(100) As2 Ga3 P1 surface in Imm2, film thickness 7.9 Å | DFT (r2SCAN) | EA 4.0 eV
orthorhombic Bi2Se3 in Pnma, (001) surface, 17.1 Å film | HSE06@PBE | EA 4.2 eV
Hf2Zr2C3N in R-3m, neutral C vacancy (next to 3 Hf and 3 Zr), 32-atom cell, from the pure elements | PET-OMAD-S (machine-learned potential) | E_form 2.1 eV
bcc Li, neutral Li self-interstitial, 54-site supercell, all Δμ = 0 relative to the elemental phases | DFT (r2SCAN) (remark: doubtful: it includes the strain energy of another functional's geometry) | E_form 0.7 eV
Pb2 S1 Se5 Sn2, 2D form | DFT (PBE) | mean density of states in a window of roughly ±0.4 eV centred on EF 0.333 states/eV per atom
Bi2 Sb2 Se1 Te5 in C2/m, 2D form, 2L | r²SCAN+rVV10 | ionisation energy 5.0 eV
Al1 N3 Sr3 in P6_3/m | PET-OMat-S+D3(BJ) (machine-learned potential) | enthalpy of formation -1.0 eV atom⁻¹
TiGe2O6 in C2 | DFT (PBEsol) | V/N 15 Å³/atom
normal spinel Zn2SnO4 | DFT (PBE) | VRH shear modulus G 46.92 GPa | VRH Young's modulus 127.4 GPa | C11 181.8 GPa | C12 133.6 GPa | C44 73.09 GPa | Poisson's ratio νH in the Hill approximation 0.358
Nb2 O10 Ta1 V1 in Pm | optB86b-vdW+U | electron effective mass 1.68 m0
SnSi4CGe4 in Imm2 | PET-OMAD-S (machine-learned potential) | VRH shear modulus G 45.33 GPa | VRH Young's modulus 115.4 GPa | Poisson's ratio νH in the Hill approximation 0.273 | Vickers hardness HV from an empirical formula 6.845 GPa | polycrystalline P-wave velocity 5.705 km/s | S-wave velocity of the polycrystalline material 3.190 km/s
Hf1 N3 Zr2 in I4/mmm | SevenNet-l3i5 (machine-learned potential) | VRH shear modulus G 122.7 GPa | VRH Young's modulus 315.8 GPa | C11 408.8 GPa | C12 216.6 GPa | C13 132.8 GPa | C33 445.4 GPa
Mo1 S2, neutral S antisite on the Mo site in a sheet, -2.4% in-plane biaxial strain, 36-atom supercell | hybrid DFT (HSE06) | calculated ε(lowest unoccupied) − ε(highest occupied) 0.811 eV
Mn3Si in Fm-3m | DFT (PBE) (remark: doubtful) | calculated Eg 0.0 eV; vs experimental value: band gap 0 eV (metallic, no gap)
(11-20) B1 In1 P2 surface in P3m1, film thickness 5.4 Å | DFT (PBEsol) | mean density of states in a window of roughly ±0.2 eV centred on EF 0.336 states/eV per atom
MgCdTe2 in R3m, (11-20) surface, 9.3 Å film | HSE06@PBE | calculated Eg 2.5 eV
(11-20) hexagonal MoP surface, film thickness 8.1 Å | PW91 (remark: doubtful: it includes the strain energy of another functional's geometry) | specific surface energy 2.4 J/m²
matlockite-type BaFCl in P4/nmm, neutral Cl vacancy, 24-site supercell, all Δμ = 0 relative to the elemental phases | DFT (PBE) | E_form 4.5 eV
Ag1 Cl5 Cu2 Li2 in C2/m | DFT (PBEsol) | crystallographic density Dx 3.430 g cm⁻³ | average nearest-neighbour interatomic distance 2.323 angstrom | unit-cell parameter a 13.10 angstrom | unit cell dimension b 4.032 angstrom | lattice parameter c 9.187 angstrom | β angle of the conventional unit cell 121.7 deg
Ge3 Si2 Sn1 in Imm2 | DFT (PBEsol) | min. optical phonon freq. at Γ (imag. as negative) 61.00 cm-1
(010) Al2 As3 In1 surface in Imm2, film thickness 12.4 Å | SCAN | ionisation energy 5.4 eV
(100) Ge1 Si2 surface in C2/m, hydrogen-terminated film, 11.7 Å thick | optB88-vdW | ionisation energy 4.8 eV
Mo1 S2 Se2 Ta1 in P-6m2, P on the S site, 1 out of 8 | DFT-LDA | mean density of states in a window of roughly ±0.4 eV centred on EF 0.419 states/eV per atom
(100) Cd3 S1 Se1 Te1 surface in Imm2, film thickness 4.4 Å | DFT (PBE) | specific surface energy 0.2 J/m²
Au2 Ga2 In1, (0001)-oriented slab, film thickness ~13 Å, plane indexed on the ordered lattice | DFT (r2SCAN) | work function 4.2 eV
B3 O6 Sc1 in C2, Mg on the Sc site, 1 out of 4 | DFT (r2SCAN) | ΔE_sub 4.9 eV
Hf2 S1 Se1 Te2 in Cm, I on the S site (site 2 of 2), 1 out of 4 | PBE+D3(BJ) | unit-cell parameter a 26.59 angstrom | unit cell dimension b 3.782 angstrom | lattice parameter c 6.553 angstrom | average distance from the dopant site to its 3 nearest neighbors 2.936 angstrom | volume change per atom 1.697 %
Ag3 H4 Li1 Pd2 in Amm2 | DFT (PBE) (remark: doubtful: it relaxed to a cell whose proportions differ from the given one's by over 8%) | enthalpy of formation 0.0 eV atom⁻¹
S3 Sb2, 2D form | hybrid DFT (HSE06) | ionisation energy 6.6 eV
C1 N3 Ti2 Zr2 in R3m, neutral N vacancy (next to 3 Ti and 3 Zr), 32-site supercell, all Δμ = 0 relative to the elemental phases | DFT (r2SCAN) | E_form 3.2 eV
Cd1 Mg1 S4 Zn2 in Cm | DFT (PBEsol) | crystallographic density Dx 3.852 g cm⁻³ | average nearest-neighbour interatomic distance 2.362 angstrom | unit-cell parameter a 14.42 angstrom | unit cell dimension b 3.911 angstrom | lattice parameter c 6.816 angstrom | β angle of the conventional unit cell 117.4 deg
KTaO3 in Amm2 | DFT (PBE) | V/N 13 Å³/atom; vs experimental value: KTaO3 (Pm-3m): volume 12.69 Å³/atom (298 K, diffraction)